With PET-OMAD-S (machine-learned potential), we obtain for orthorhombic Ga$_5$TiV (Pmc2$_1$, no. 26) (under biaxial strain of -1% in the (010) plane) an E$_{strain}$ of 2.237 meV/atom and an average in-plane normal stress (+ tensile, − compressive) of -2.359 GPa.

Calculations on hexagonal Al$_3$N$_8$Ta$_3$ (P$\bar{6}$, no. 174) with SevenNet-l3i5 (machine-learned potential) yield a bulk modulus B of 130 GPa.

With PBEsol, we obtain for rhombohedral ordered Li$_{0.5}$Na$_{0.5}$Cl$_{0.5}$Br$_{0.5}$ (R3m, no. 160) (under biaxial strain of +3% in the (0001) plane) (remark: without LO-TO splitting) a maximum zone-center phonon frequency (no LO-TO splitting) of 288 cm^-1.

With PBEsol, we obtain for monoclinic Ge$_2$Pt$_5$RuSi (Pm, no. 6) (ε$_{biax}$ = +2% in the (100) plane, all other strains zero) a density of states within about 0.2 eV of the Fermi energy of 0.522 states/eV per atom.

With WC, we obtain for 6H-silicon carbide (P6$_3$mc, no. 186) (+0.5% uniaxial strain parallel to [11$\bar{2}$0]) a directionally averaged hole effective mass (harmonic mean) of 0.629 m_0. Experimentally, unstrained SiC (6H, P63mc) has a hole mass of 1 m_e (single overall value).

With r2SCAN+rVV10, we obtain for monoclinic Se$_8$Sn$_3$Ta (P2/m, no. 10) a computed VBM–CBM gap of 0.00 eV.

With r2SCAN, we obtain for cubic Nb$_3$Sb (Pm$\bar{3}$n, no. 223) a lowest zone-centre optic mode frequency (negative when imaginary) of 111.5 cm^-1.

Calculations on rock-salt titanium nitride with PBEsol yield a volume per atom of 9.3 A^3/atom. Experimentally, TiN (Fm-3m) has a volume of 9.49 Å³/atom (diffraction).

With r2SCAN+rVV10, we obtain for monoclinic Ga$_3$S$_2$Se (C2/m, no. 12) a computed min. direct gap of 1.661 eV.

With PET-OMat-S (machine-learned potential), we obtain for tetragonal Al$_3$In$_3$LuMg (P$\bar{4}$m2, no. 115) a bulk modulus B of 56 GPa.

Calculations on trigonal CHfNTa (P3m1, no. 156) (ordered P3m1 structure with 62% unlike-atom pairs) with PBE yield a density of states within about 0.4 eV of the Fermi energy of 0.572 states/eV per atom.

Calculations on orthorhombic lanthanum vanadite with PBE yield a magnetization M of 0.40 μ_B/atom.

With TPSS, we obtain for tetragonal Ga$_2$GeTe$_4$ (I$\bar{4}$m2, no. 119) a density of states within about 0.2 eV of the Fermi energy of 0.520 states/eV per atom.

Calculations on Ga2Al3As5 (R3m) (-4.5% biaxial strain in the (10-10) plane) with PBE yield a (10$\bar{1}$0) out-of-plane strain of 2.980 %.

Calculations on rhombohedral AlInO$_3$ (R3m, no. 160) with PBE (remark: doubtful: it includes the strain energy of another functional's geometry) yield a formation energy per atom of -1.98 eV/atom.

Calculations on monoclinic ordered Si$_{0.5}$Ge$_{2.5}$N$_4$ (Cc, no. 9) (under biaxial strain of -1.6% in the (001) plane) with PBE yield a CBM effective mass of 0.32 m_0.

Calculations on Mn3Ge (P63/mmc) (+1.2% biaxial strain in the (10-10) plane) with PBE yield a lattice parameter c of 4.229 Å, a ρ$_{calc}$ of 8.073 g/cm^3, an average distance from each atom to its closest neighbor of 2.477 Å, a shortest Ge–neighbor distance in the first coordination shell of 2.543 Å, a maximum distance from Ge to its first-shell neighbors of 2.673 Å and a (10$\bar{1}$0) out-of-plane strain of -1.340 %. Measurements on unstrained Mn3Ge (hexagonal DO19, P63/mmc) find a = 5.36, c = 4.32 Å.

With PBE, we obtain for monoclinic Hg$_2$Te$_3$Zn (C2, no. 5) (-0.5% uniaxial strain parallel to [100]) an E$_{strain}$ of 0.062 meV/atom and a uniaxial stress (+ tensile, − compressive) of -0.134 GPa.

Calculations on RbNdTe2 (R-3m) with PBEsol yield a density of states within about 0.2 eV of the Fermi energy of 1.678 states/eV per atom, a mean Fermi speed of 0.532 10⁵ m/s, a spin polarisation in the vicinity of the Fermi level of 99.73 % and a largest single-site spin moment (m$_{max}$) of 2.987 μB.

Calculations on Sc2AgSn (F-43m) with PBE (remark: without LO-TO splitting) yield a maximum zone-center phonon frequency (no LO-TO splitting) of 175 cm^-1.

With PBEsol, we obtain for trigonal SSe$_3$SnZr (P3m1, no. 156) a directionally averaged hole effective mass (harmonic mean) of 0.704 m_0.

With PBE, we obtain for tetragonal PbTiO3 (P4mm) (-1.5% uniaxial strain along [001]) (remark: without LO-TO splitting) a maximum zone-center phonon frequency (no LO-TO splitting) of 744 cm^-1. Experiment gives unstrained PbTiO3 (tetragonal, P4mm) a highest zone-centre phonon of 794 cm⁻¹ (single crystal, A1(LO3) mode, Raman).

Calculations on trigonal ordered Ta$_{0.5}$Nb$_{0.5}$N (P$\bar{3}$m1, no. 164) with PET-OMat-S (machine-learned potential) yield a Hill shear modulus of 184.7 GPa, a VRH Young's modulus of 463.1 GPa, an elastic stiffness coefficient c$_{11}$ of 502.9 GPa, an elastic stiffness coefficient c$_{12}$ of 211.8 GPa, an elastic stiffness coefficient c$_{13}$ of 177.3 GPa and an elastic stiffness coefficient c$_{33}$ of 705.0 GPa.

Calculations on tetragonal mercury thiogallate (HgGa$_2$S$_4$) (P$\bar{4}$2m, no. 111) with LDA yield a CBM effective mass of 0.16 m_0.